Calculated properties

| Compound | Symmetry | Case | Functional | Calculated energy band gap [eV] | expt. |
|---|---|---|---|---|---|
| InAlPSb | R3m | (11-20) surface plane, 10.7 Å film | DFT (LDA) | 0.73 | - |
| In3As2Sb | P3m1 | (11-20) surface plane, 8.8 Å film | DFT-HSE06 | 1.40 | - |
| hexagonal indium(III) nitride | - | (11-20) surface plane, 9.0 Å film | r2SCAN0 | 1.95 | bulk InN (P63mc): band gap = 0.7 eV (photoluminescence) |
| Ag4BrCl3 | Pm-3m | - | DFT-PBEsol | 0.52 | - |
| anatase TiO2 | I41/amd | (110) surface, 5.3 Å film | DFT-PBEsol | 2.91 | bulk TiO2 (anatase, I41/amd): band gap = 3.2 eV |
| Na4SeSO8 | F222 | - | HSE06@PBE | 6.03 | - |
| SnPtS2Se2 | Pm | freestanding sheet, 1 layer | DFT (LDA) | 0.83 | - |
| TiF2Cl2 | Cmmm | - | r2SCAN+D3(BJ)-ATM | 1.52 | - |